DFT results

Crystal & Symmetry & System & experiment & Method & Remark & Result \\
\hline
SnBr2 & Pnma & +3% uniaxial strain along [001] & - & rev-vdW-DF2 & - & me* 0.59 m_e \\
K2Sn2O5 & C2/m, monoclinic & - & - & B3LYP & - & computed direct gap Eg,dir 3.193 eV; median optical transition energy 10.53 eV \\
GeNb2C2Sn & I-4m2 & - & - & DFT-r2SCAN & doubtful: it includes the strain energy of another functional's geometry & formation energy per atom 0.60 eV/atom \\
C11H20N2O3 & P1 & - & volume = 8.64 Å³/atom (298 K, diffraction) & rVV10 & - & V/N 8.2 Å3/atom \\
MnPd2Au & Fm-3m, cubic & - & - & DFT-PBEsol & - & total magnetic moment per atom 1.14 μ_B/atom \\
GaAl3P2As2 & Cmm2, orthorhombic & - & - & DFT-HSE06 & - & V/N 21.6 Å3/atom \\
HfZrPtS6 & P3m1, trigonal & - & - & vdW-DF3-opt2 & - & me* 0.58 m_e \\
Fe3NiN4 & P-43m, cubic & - & - & PET-OMat-S (machine-learned potential) & - & minimum optical phonon frequency ω_min at the Γ point (imaginary modes negative) 108.5 cm^-1 \\
TiCuAgF8 & P3m1, trigonal & at 4 GPa & - & DFT-r2SCAN & doubtful & total magnetic moment per atom 0.09 μ_B/atom \\
Y2NiAl4Si2 & I4/mmm & - & - & PBEsol+SOC & - & density of states within about 0.2 eV of the Fermi energy 0.350 states/eV per atom \\
C40 TiSi2 & P6222 & - & TiSi2 (Fddd): volume = 14.14 Å³/atom (diffraction) & PET-OMat-S (machine-learned potential) & - & V/N 14.1 Å3/atom \\
WCo4Ir4 & Cm, monoclinic & - & - & PBEsol+DMFT & - & largest paramagnetic-state d-shell local moment at long times 0.434 μB; largest instantaneous d-shell magnetic moment 1.526 μB; mass enhancement m*/m 1.448 \\